TPSS run on orthorhombic cesium gold selenide CsAuSe in Cmcm finished: atomic volume = 39.1 Å³/atom [experiment: volume = 35.34 Å³/atom (diffraction)]